First-principles data

Crystal; Space group; System; measured; Theory; Remark; Result
trigonal Sn₃S₂Se₄; P3̄m1, No. 164; (0001)-plane biaxial strain: +4.5%, cell clamped out of plane; -; HSE06+D3; -; "calculated smallest direct gap 1.502 eV; strain energy per atom 42.53 meV per atom; average in-plane normal stress (+ tensile, − compressive) 5.343 GPa"
monoclinic InAuI₂; C2/m, No. 12; -; -; r2SCAN; -; calculated smallest direct gap 1.325 eV
orthorhombic CsPbBr₃; -; -1.6% strain applied along the [010] axis; -; DD-r²SCANH; -; calculated smallest direct gap 4.930 eV
MgZnO2; Cmmm; -0.5% biaxial strain in the (001) plane; MgZnO2 (alloy, P63mc): band gap 4.5 eV (film); r2SCAN; -; calculated smallest direct gap 2.591 eV
trigonal TlMgYCl₆; P312, No. 149; -; -; HSE06; -; "calculated smallest direct gap 5.812 eV; hole eff. mass (directional harmonic avg.) 0.790 mₑ; GH 7.06 GPa; E_Hill 18.59 GPa; second-order elastic constant C11 37.21 GPa; second-order elastic constant C12 18.18 GPa"
orthorhombic RbHg₂InSe₄; I222, No. 23; at the lattice parameters of CsHg₂InSe₄; -; HSE06; -; calculated smallest direct gap 2.499 eV
GaAl2P3; Imm2; at 2 GPa; -; PBE0; -; calculated smallest direct gap 3.294 eV
monoclinic B₈P₃As₄Sb; Pm, No. 6; -; -; evGW0@r²SCAN; -; calculated smallest direct gap 1.538 eV
rutile MgF₂; P4₂/mnm, No. 136; initial structure: rutile; band gap 12.2 eV; PBEsol; -; calculated smallest direct gap 6.915 eV
monoclinic NaGaAs; C2/m, No. 12; -; -; PBEsol; doubtful: the gap is so narrow that the bands may be crossed or inverted; calculated smallest direct gap 0.337 eV
tetragonal GePtO₄; I4₁md, No. 109; -; -; LDA; -; calculated smallest direct gap 0.833 eV
orthorhombic SnSSe; I2₁2₁2₁, No. 24; -; -; r2SCAN; -; calculated smallest direct gap 2.001 eV
CaMg2H6; P4/mmm; -; -; HSE06; -; calculated smallest direct gap 3.460 eV
monoclinic CsRbBi₂S₄; C2, No. 5; -; -; HSE06; -; calculated smallest direct gap 2.766 eV
InGaAl2Sb4; I-4; -; -; r2SCAN; -; calculated smallest direct gap 1.004 eV
rhombohedral ordered Sn₀.₁Ge₀.₃Si₀.₆; R3m, No. 160; -; -; HSE06; -; "calculated smallest direct gap 0.857 eV; hole eff. mass (directional harmonic avg.) 0.197 mₑ"